Computed values

1. B20 MnSi, (001) surface plane, 8.9 Å thick: PBEsol specific surface energy 2.47 J/m²
2. PdCoSi2 (space group P21), (001) surface plane, 9.3 Å thick: PBEsol workfunction 4.80 eV
3. orthorhombic GeS: rev-vdW-DF2 a-axis lattice constant 10.55 angstrom, lattice parameter b 3.668 angstrom, lattice parameter c 4.308 angstrom, density ρ 4.173 g/cm³, average nearest-neighbor distance ⟨d_NN⟩ 2.455 angstrom, average spacing between adjacent layers 5.273 angstrom [expt.: a = 10.44, b = 3.65, c = 4.3 Å (diffraction, on the paper's own axes), density = 4.2 g/cm³ (orthorhombic, B16 type)]
4. NiBaS2 (space group P4/nmm): LDA mean density of states in a window of roughly ±0.2 eV centred on E_F 0.462 states/eV per atom
5. Fe3Mn3HfSi4Ge2 (space group P1): LDA (remark: not the ground state) total magnetic moment per atom 0.61 μ_B/atom
6. SnSi7 (space group Cmm2), neutral silicon vacancy (VSi) (site 3 of 5), simulation box of 24 atoms: PBEsol mean outward relaxation of the nearest neighbours around the defect -0.182 angstrom, maximum change in position of a host atom 0.226 angstrom
7. ThAsTe (space group P4/nmm): PBEsol stiffness matrix element C33 126.4 GPa, stiffness matrix element C44 44.25 GPa, ν_VRH 0.292, longitudinal acoustic velocity (polycrystalline average) 3.912 km s⁻¹, polycrystalline shear wave velocity 2.120 km s⁻¹, Debye temperature (elastic) 236.5 K
8. IrRu (space group R-3m), (10-11) surface plane, 7.0 Å thick: PBE average nearest-neighbor distance ⟨d_NN⟩ 2.615 angstrom, z_max − z_min of the slab's atomic positions 6.117 angstrom, minimum interatomic distance 2.602 angstrom
9. Mn3As2 (space group C2/m), (010) surface plane, 3.5 Å thick: r2SCAN workfunction 4.32 eV
10. C49 TiSi2 (space group Cmcm), (001) surface, 3.5 Å film: PW91 calculated band gap E_g 0.00 eV [expt.: bulk TiSi2 (C49, Cmcm): band gap = 0 eV (metallic, no gap)]
11. PbZnPd6 (space group P4/mmm), neutral palladium-on-lead antisite defect (PdPb), 32-site supercell, all Δμ = 0 relative to the elemental phases: PBEsol E_form 1.04 eV
12. TiTaSi2, slab model of the (010) surface, ~10 Å thick, indexed on the ordered crystal's axes, outermost Ta replaced by Hf: PBEsol workfunction 3.87 eV
13. Hf3CN2 (space group P6322), (10-10) surface plane, 9.4 Å thick: PBEsol workfunction 3.82 eV
14. V2STe2 (space group P-6m2), (11-20) surface plane, 3.8 Å thick: MACE-MPA-0 (machine-learned potential) specific surface energy 0.48 J/m²
15. Al5P3As2 (space group R3m): PBEsol wavenumber of the lowest-lying optical phonon at the Brillouin zone centre (negative if imaginary) 54.64 cm^-1
16. Al3As2Sb (space group P3m1), (11-20) surface plane, 6.3 Å thick: HSE06@PBE calculated band gap E_g 0.75 eV